First-principles data

| Formula | Space group | System | Theory | Computed band-gap energy [eV] | experiment |
|---|---|---|---|---|---|
| Al₂In₃N₆Sc | P3m1 | +4.5% strain applied along the [0001] axis | PBEsol | 0.47 | - |
| ordered WS₁.₂₅Te₀.₇₅ | Pm | - | HSE06@PBE | 0.82 | - |
| rhombohedral YOF | R-3m | +2.4% biaxial strain in the (0001) plane, other dimensions held | PBE | 4.93 | unstrained YOF (R-3m): band gap 7.2 eV (powder) |
| ordered AlP₀.₅As₀.₅ | Cm | external pressure of 6 GPa | PW91 | 1.33 | - |
| Ag₂NaPS₄ | I-42m | -1.2% strain applied along the [001] axis | HSE06@PBE | 2.84 | - |
| WMo3O12 | Pm | -0.5% biaxial strain in the (001) plane | HSE06@PBE | 2.83 | - |
| LiBiO3 | R-3c | - | HSE06+D3(BJ)-ATM | 1.71 | LiBiO3 (Pccn): optical gap 1.7 eV (diffuse reflectance) |
| zinc telluride (ZnTe) | - | +2% biaxial strain parallel to (001) | HSE06@PBE | 1.72 | unstrained ZnTe (F-43m): band gap 2.26 eV (bulk) |
| Al₅Cu₄Pt₃ | Cmm2 | - | PBEsol | 0.00 | - |
| YbZrWO6 | P4mm | - | PBE | 0.00 | - |
| GeNi₃Si₂ | Pm | +2% strain applied along the [001] axis | TPSS | 0.00 | - |
| Cd₄HfO₈Sn | P2/m | +1% biaxial strain parallel to (010) | PBE | 0.78 | - |